First-principles data

When Al2BP3 (I-4m2) (sheared by +6.75% between the [001] and [110] axes) is calculated with PBEsol, the theoretical bandgap energy is 0.41 eV.
We ran r²SCAN+D3(BJ)-ATM on SrGaAlTe4 (P4/nbm) (remark: doubtful) and found that its static dielectric constant ε0 is 11.1.
We ran SevenNet-0 (machine-learned potential) on In2Au3AgY6 (I4mm) and found that its volume is 24.9 Å^3/atom.
When AlGaCu (P4/nmm) is calculated with r²SCAN+SOC, the enthalpy of formation is -0.16 eV/atom.
When RhZrHf2 (P4/mmm) is calculated with SG4, the bulk modulus B is 134 GPa.
We ran SCAN+rVV10 on HT-CoLiO2 (uniaxial strain ε = +1.2% along [1-100]) and found that its volume is 7.9 Å^3/atom. Experiment gives unstrained CoLiO2 (R-3m) a volume of 8.04 Å³/atom (298 K, diffraction).
We ran mBEEF on NaCsSe (P4_2/mmc) and found that its theoretical bandgap energy is 1.48 eV.
We ran PBEsol+D3(BJ) on TlSiO3 (P-31m) and found that its density of states within about 0.2 eV of the Fermi energy is 0.044 states/eV per atom.